Compound  Space group  System  Theory  Remark  Result  lab value
NbZrCN  R3m  -  TPSS  doubtful: it includes the strain energy of another functional's geometry  E_form -1.21 eV per atom  -
NaAuO2 (sodium gold oxide)  C2/m, #12  -  GGA-PBE  -  density 7.384 g/cc; unit-cell parameter a 6.827 Å; cell length c 6.238 Å; β (conventional cell) 119.3 °  -
YIn2GaO6  R3  -  GGA-PBEsol  -  calculated electronic band gap 1.93 eV  -
TaN (tantalum nitride)  I4_1md, #109  -2% biaxial strain in the (001) plane  GGA-PBEsol  doubtful  reciprocal of the direction-averaged inverse hole effective mass 0.165 m₀  -
FeNi3B2 (iron nickel boride)  Fmm2, #42  -0.75% biaxial strain in the (100) plane  GGA-PBE  -  net magnetization 0.33 Bohr magnetons per atom  -
Ru2B3 (ruthenium boride)  P6_3/mmc, #194  +0.5% biaxial strain in the (0001) plane  PET-MAD-S 1.6 (machine-learned potential)  without LO-TO splitting  highest optical phonon frequency at Γ 722 1/cm  -
As3Ga7Sb4  Cm, #8  -  HSE06  -  calculated lowest direct bandgap 0.656 eV  -
CFeO2Sr  P4/mmm, #123  +2.4% biaxial strain in the (100) plane  SevenNet-l3i5 (machine-learned potential)  -  atomic volume 12.3 A^3/atom  -
Ga2AlN3 (gallium aluminum nitride)  P6_3mc, #186  -  WC  -  calculated lowest direct bandgap 2.462 eV  Ga2AlN3 (alloy, P63mc): band gap = 4.09 eV (film, photoluminescence peak)
ScN (scandium nitride)  Fm-3m, #225  -2% uniaxial strain along [111]  LDA  -  atomic volume 10.7 A^3/atom  unstrained ScN (Fm-3m): volume = 10.94 Å³/atom (diffraction)
intermetallic LaNi4Au  P-6m2, #187  -  optB88-vdW  doubtful: it includes the strain energy of another functional's geometry  E_form -0.33 eV per atom  -
Sr2ZrTiO6  Fm-3m  +2% uniaxial strain along [111]  rigid-ion Morse (force field)  -  strain energy 3.830 meV/atom; uniaxial normal stress (compression negative) 4.671 GPa  -
Sc4Co7Ge6 (scandium cobalt germanide)  Im-3m, #229  -  r²SCAN  -  DOS within ~0.4 eV of E_F 0.545 states/eV per atom  -
TaSi4C5  P3m1  -  GFN1-xTB (tight binding)  -  atomic volume 11.8 A^3/atom  -
AlGa3N4 (aluminum gallium nitride)  Pm-3m, #221  -  SevenNet-0 (machine-learned potential)  -  B_0 287 GPa  -
CsAlH4 (cesium aluminum hydride)  Cmc2_1, #36  -  LDA  -  calculated lowest direct bandgap 2.482 eV  -